DFT results

As2 S3 Se3 Sn3 [P1] was studied in DFT-r2SCAN, where its average volume per atom equals 27.2 Å3/atom.
BaCdS2 [R-3m] was studied in DFT-PBEsol, where its average electron effective mass equals 0.38 m_e.
C1 Hf3 Zr1 [Pm-3m] was studied in DFT-r2SCAN, where its electronic density of states near the Fermi level (within about 0.2 eV) equals 1.359 states/eV per atom, its directionally averaged bare plasma frequency equals 3.894 eV and its orientation-averaged ρλ product equals 10.38 10⁻¹⁶ Ω m².
Cs3 P1 S3 [R3m] (under uniaxial strain of -0.75% in the [1-100] direction) was studied in TM, where its ΔE vs. the undeformed cell equals 0.149 meV/atom and its uniaxial stress σ (positive in tension) equals -0.168 GPa.
ordered Hf0.25Zr0.75F2 [R3m] was studied in SevenNet-0+D3(BJ) (machine-learned potential), where its bulk modulus equals 83 GPa.
Within DFT-r2SCAN, Hf1 Mg1 O3 [R-3] is found to have a static dielectric constant κ of 13.9.
Within DFT-PBEsol, Hf1 Pt1 Si1 [P-62m] is found to have an average volume per atom of 15.8 Å3/atom. Experimentally, Hf1 Pt1 Si1 (Pnma) has a volume of 15.91 Å³/atom (diffraction).
Within TASK, Cd2 Mg1 Te4 Zn1 [Cm] (+3% biaxial strain in (010), no Poisson relaxation) is found to have a theoretical electronic band gap of 2.11 eV.